We ran r2SCAN+U fit to orders, mean field on monoclinic RbCo2F7 (P2/c, no. 13) (transition: Néel) and found that its T_N^MF (total-energy mapping) is 439 K.
We ran r2SCAN+U on monoclinic NaCrTc2O6 (Cm, no. 8) and found that its average volume per atom is 13.1 Å³/atom.
When triclinic Li2CrO3 (P-1, no. 2) is calculated with r2SCAN+U, the E_f is -2.14 eV/atom.
We ran r2SCAN+U on rhombohedral iron tetrafluoride (FeF4) (R-3, no. 148) and found that its E_f is -2.06 eV/atom.
When orthorhombic CoCrCl4 (P21212, no. 18) is calculated with r2SCAN+U+rVV10, the spin polarisation of the current along its most favourable direction is 0.0 %, the max. AM spin splitting is 0.00 eV, the mean altermagnetic spin-splitting energy ⟨ΔE⟩ is 0.000 eV and the stabilization energy of the best altermagnetic state over the best non-altermagnetic state is -8.5 meV per magnetic atom.
When monoclinic CoFeF6 (C2/m, no. 12) is calculated with r2SCAN+U, the E_f is -2.38 eV/atom.
When rhombohedral CaEuO2 (R-3m, no. 166) is calculated with r2SCAN meta-GGA, the theoretical electronic band gap is 0.00 eV.
We ran r2SCAN meta-GGA on trigonal rubidium indium molybdate (RbInMo2O8) (P-3, no. 147) and found that its G is 13.7 GPa and its E is 30 GPa.
When rhombohedral Na2TeI6 (R-3, no. 148) is calculated with rev-vdW-DF2, the average volume per atom is 38.4 Å³/atom.
When tetragonal KGd2N2 (I4/mmm, no. 139) is calculated with r2SCAN meta-GGA, the G is 30 GPa and the E is 73 GPa.
We ran r2SCAN meta-GGA on trigonal Au3In2 (P-3m1, no. 164) and found that its E_f is -0.22 eV/atom.
When tetragonal NdGa2Al2 (I4/mmm, no. 139) is calculated with r2SCAN meta-GGA (remark: 4f moments left out), the net spin moment is 0.00 Bohr magnetons per atom.
When tetragonal LiRuSi (P4/nmm, no. 129) is calculated with r2SCAN meta-GGA, the density is 4.44 g/cc, the crystal binding energy relative to isolated atoms is 4.58 eV/atom and the N(E_F) is 0.39 per eV per atom.
When orthorhombic K2SiAs2 (Ibam, no. 72) is calculated with r2SCAN meta-GGA, the density is 2.87 g/cc and the crystal binding energy relative to isolated atoms is 3.01 eV/atom.
We ran r2SCAN meta-GGA on hexagonal ZrCoSn (P-62m, no. 189) and found that its average volume per atom is 17.6 Å³/atom. In experiments on it, the volume is 17.48 Å³/atom (diffraction).
We ran HSE06 hybrid DFT on fergusonite lutetium niobate and found that its E_f is -3.25 eV/atom.
When trigonal Al2VO4(PO4) (P3221, no. 154) is calculated with r2SCAN+U, the net spin moment is 0.00 Bohr magnetons per atom.
We ran r2SCAN meta-GGA on rhombohedral NaVN2 (R-3m, no. 166) and found that its bulk elastic modulus is 159 GPa.
We ran HSE06 hybrid DFT on monoclinic CaDyScSe4 (P2/m, no. 10) (remark: 4f levels left out) and found that its theoretical smallest direct band-gap energy E_g,dir is 1.78 eV.
When rhombohedral manganese sesquioxide (Mn2O3) (R-3, no. 148) is calculated with HSE06 hybrid DFT, the average volume per atom is 10.2 Å³/atom. Measurements on Mn2O3 (Ia-3) find a volume of 10.48 Å³/atom (diffraction).
When rutile-type magnesium hydride is calculated with diffusion Monte Carlo on cohesion (with LDA's fixed nodes, against r2SCAN), the DMC correction to the cohesive energy is -0.04 eV/atom.
We ran r2SCAN+rVV10 on orthorhombic RbInSn2Br6 (Pmc21, no. 26) and found that its density is 4.40 g/cc, its signed distance to the hull of all other phases (positive above) is 40 meV per atom and its crystal binding energy relative to isolated atoms is 2.97 eV/atom.
When tetragonal FeCrCl2F4 (P42nm, no. 102) is calculated with r2SCAN+U, the theoretical smallest direct band-gap energy E_g,dir is 1.87 eV.
We ran diffusion Monte Carlo on cohesion (with LDA's fixed nodes) on rhombohedral Y3ScO6 (R-3, no. 148) and found that its E_coh (DMC) is 7.23 eV/atom.